Simulation summary

DFT (r2SCAN) run on cubic W3Mo (Fm-3m, cubic) finished: D_calc = 16.97 g/cc, decomposition energy ΔEd (compound minus competing phases) = 2 meV per atom, atomization energy per atom = 7.39 eV per atom, total DOS at the Fermi energy = 0.45 per eV per atom
r2SCAN+U run on Co-åkermanite (Ca2CoSi2O7) finished: volume per atom = 12.8 Å³/atom [experiment: volume 12.80 Å³/atom (diffraction)]